Simulation summary

At the r2SCAN level, PbMn2O6 [P-31m] (remark: not the ground state) shows an average volume per atom of 10.7 Å³ per atom.

According to PBEsol, trigonal ScPd2ZnGa2 [P-3m1] (on the lattice of ScPd2AgGa2) has a DOS within ~0.2 eV of E_F of 0.531 states/eV per atom.

At the PBEsol level, orthorhombic Ti2Al [Cmcm] shows a DOS within ~0.2 eV of E_F of 0.985 states/eV per atom, a Drude ħω_p (rms average over x, y and z) of 2.991 eV and a mean ρ_0 × λ over crystal directions of 13.69 10⁻¹⁶ Ω m².

According to rev-vdW-DF2, monoclinic calcium metavanadate [C2/m] has a calculated lowest direct bandgap of 2.663 eV.

According to HSE06, Pt4PdAu [P2/m] has a DOS within ~0.4 eV of E_F of 0.851 states/eV per atom and an ω_max(Γ) of the simulation cell of 204.9 1/cm.

According to r2SCAN, orthorhombic BaPdZn2Ga [Imm2] (at 2 GPa) has a unit cell dimension a of 4.491 Å, a unit-cell edge length b of 4.494 Å, a cell length c of 10.39 Å, a mass per unit volume of 7.038 g/cm^3, an avg. NN distance r_NN of 2.721 Å and an average Pd-site bond length (4 nearest neighbors) of 2.553 Å.

At the r2SCAN level, tetragonal K2SCl4IBr [I4] shows a lowest optical phonon frequency at Γ (imaginary shown as negative) of 25.29 1/cm, a mean clamped-ion dielectric constant of 4.005, a directionally averaged long-wavelength refractive index of 2.001 and a birefringence (n_e − n_o) of 0.263.

At the r2SCAN level, monoclinic LaLuY2O6 [Pm] (+1% uniaxial strain along [100]) shows a static dielectric constant of 20.6.

At the LDA level, tetragonal HfZr2Ru3 [P4/mmm] shows a DOS within ~0.2 eV of E_F of 0.302 states/eV per atom.

At the WC level, tetragonal BaMnGa2Ge [P4/mmm] shows an average volume per atom of 20.6 Å³ per atom.

At the PBEsol level, rhombohedral CaHgBr2 [R-3m] shows a heat of formation of -1.55 eV/atom.

According to PBEsol, Sr3CaLi2 [P4/mmm] (on the lattice of Sr3CaZn2) has a product of resistivity and electron mean free path along the c direction of 19.23 10⁻¹⁶ Ω m².

According to PBEsol+D3(BJ), monoclinic BaAgI2Br [C2] has an average volume per atom of 35.2 Å³ per atom.

According to r2SCAN, monoclinic CuZnAlSe3 [Cm] has a heat of formation of -0.77 eV/atom.

According to HSE06, monoclinic sodium digermanate [C2/m] (on the lattice of Na2Ti2O5) has a calculated lowest direct bandgap of 2.499 eV.

At the LDA level, TaWS3Se [P3m1] shows an average volume per atom of 18.4 Å³ per atom.

According to HSE06, hexagonal CsCdP [P6_3/mmc] has a calculated E_g of 0.89 eV.

According to r2SCAN, tetragonal Be2CuInTe4 [I-42m] has a m_e* of 0.34 m_0.

At the HSE12 level, hexagonal HfSc2B6 [P6/mmm] shows a calculated E_g of 0.00 eV.

At the LDA level, L12 Ni3Sn [Pm-3m] (+1.6% uniaxial strain along [001]) shows a calculated E_g of 0.00 eV. As measured, unstrained Ni3Sn (P63/mmc) has a band gap of 0 eV (metallic, no gap).

According to PET-OMAD-S+D3(BJ) (machine-learned potential), orthorhombic mercury monoxide (+1.12% shear strain between [100] and [001]) has a lowest optical phonon frequency at Γ (imaginary shown as negative) of 39.50 1/cm.

According to r2SCAN, tetragonal PtPd2Al [P4/mmm] (on the lattice of PtPd2In) has an avg. NN distance r_NN of 2.820 Å and an average Al-site bond length (12 nearest neighbors) of 2.831 Å.

According to r2SCAN, HfZrB4 [P6/mmm] (on the lattice of HfTaB4) has an avg. NN distance r_NN of 2.021 Å and an average Zr-site bond length (12 nearest neighbors) of 2.487 Å.

According to HSE12s, VTi2SiC4 [P3m1] has a DOS within ~0.2 eV of E_F of 0.195 states/eV per atom.

According to r2SCAN, orthorhombic TaW2MoSi8 [Pmmm] has a heat of formation of -0.36 eV/atom.

At the PBEsol level, orthorhombic Y2ZrScP2 [Immm] (-1.6% biaxial strain in the (001) plane) (remark: without LO-TO splitting) shows a highest optical phonon frequency at Γ of 290 1/cm.

According to r2SCAN, trigonal MgCdZn2Se4 [P3m1] has a m_e* of 0.14 m_0.

At the PBEsol level, K2HgSiS3Se [Cm] (remark: doubtful) shows a directionally averaged hole effective mass (harmonic mean) of 1.287 m_0.

At the LDA level, monoclinic TiSnSe4 [C2/m] (-1.2% biaxial strain in the (100) plane) (remark: without LO-TO splitting) shows a highest optical phonon frequency at Γ of 277 1/cm.

According to r2SCAN, cristobalite-type AlPO4 [I-4] (remark: without LO-TO splitting) has a highest optical phonon frequency at Γ of 1124 1/cm.

At the r2SCAN level, monoclinic SrZrAs2O8 [C2/m] (at 8 GPa) shows an average volume per atom of 13.1 Å³ per atom.

According to r2SCAN, V4GaGeC2 [P-6m2] has an average volume per atom of 11.8 Å³ per atom.